DFT results

Cs₂KNaSn₄ [Cmcm]
functional: r²SCAN
computed minimum direct energy gap: 1.28 eV
computed electronic band gap Eg with SOC included: 1.10 eV

ReIn2H5 [I4mm]
functional: HSE06
computed minimum direct energy gap: 2.10 eV
computed electronic band gap Eg with SOC included: 1.68 eV
computed minimum direct band gap with spin-orbit coupling: 2.01 eV

NaTl₃Mo₂O₈ [P3̄m1]
functional: r²SCAN
computed minimum direct energy gap: 3.83 eV
computed electronic band gap Eg with SOC included: 3.48 eV

FeAsSe [P2₁]
functional: HSE06
computed minimum direct energy gap: 1.72 eV
computed electronic band gap Eg with SOC included: 1.63 eV
expt.: FeAsSe (P21/c): band gap 0.6 eV (Arrhenius slope of resistivity)

Na2CoPdO4 [P2/m]
functional: HSE06
computed minimum direct energy gap: 2.43 eV

NaYIn2Br6 [R3]
functional: HSE06
computed minimum direct energy gap: 4.03 eV
computed electronic band gap Eg with SOC included: 4.00 eV

PbO [Aem2]
functional: HSE06
computed minimum direct energy gap: 2.81 eV
computed electronic band gap Eg with SOC included: 2.37 eV
computed minimum direct band gap with spin-orbit coupling: 2.60 eV
expt.: PbO (P4/nmm): smallest direct gap 2.84 eV (300 K, optical absorption); PbO (α, P4/nmm): band gap 1.96 eV (direct)

LaPa₃N₆ [P2₁/m]
functional: r²SCAN
computed minimum direct energy gap: 1.44 eV
computed electronic band gap Eg with SOC included: 1.07 eV

C₁₆H₁₄CoN₂O₅ [P1̄]
functional: HSE06
computed minimum direct energy gap: 3.23 eV

Cs₂FeVS₄ [Fddd]
functional: HSE06
computed minimum direct energy gap: 2.13 eV

Ba₇Sc₆Al₂O₁₉ [P6₃/mmc]
functional: HSE06
computed minimum direct energy gap: 3.82 eV
computed electronic band gap Eg with SOC included: 3.82 eV

KPbSb [P6₃mc]
functional: r2SCAN+rVV10
computed minimum direct energy gap: 0.73 eV
computed electronic band gap Eg with SOC included: 0.21 eV

CaAg2HgBr6 [R3]
functional: HSE06
computed minimum direct energy gap: 2.17 eV
computed electronic band gap Eg with SOC included: 2.15 eV
computed minimum direct band gap with spin-orbit coupling: 2.15 eV

C₃H₈N₁₀O₄ [P1̄]
functional: HSE06
computed minimum direct energy gap: 3.09 eV
computed electronic band gap Eg with SOC included: 3.05 eV

La₂GeO₄(CO₃) [P1̄]
functional: HSE06
computed minimum direct energy gap: 6.18 eV
computed electronic band gap Eg with SOC included: 6.17 eV

KAg2MnCl8 [P-1]
functional: HSE06
computed minimum direct energy gap: 1.29 eV

CuAl2(P2O7)2 [P21/c]
functional: r2SCAN+U
computed minimum direct energy gap: 2.52 eV

CsTl₂FeCl₅ [I4/mcm]
functional: HSE06
computed minimum direct energy gap: 3.56 eV
computed electronic band gap Eg with SOC included: 3.45 eV

K₃PH₆ [Cmc2₁]
functional: HSE06
computed minimum direct energy gap: 3.96 eV
computed electronic band gap Eg with SOC included: 3.71 eV

beta-TiBr₃ [P6₃/mcm]
functional: HSE06
computed minimum direct energy gap: 2.39 eV

ScNiAs [F-43m]
functional: r²SCAN
computed minimum direct energy gap: 1.35 eV

C22H32N2O11 [P1]
functional: HSE06
computed minimum direct energy gap: 5.58 eV
computed electronic band gap Eg with SOC included: 5.52 eV

Ce₂PuN₂Te₂ [C2/m]
functional: HSE06
computed minimum direct energy gap: 1.18 eV

K4Cu4OCl10 [C2/c]
functional: r²SCAN
computed minimum direct energy gap: 1.13 eV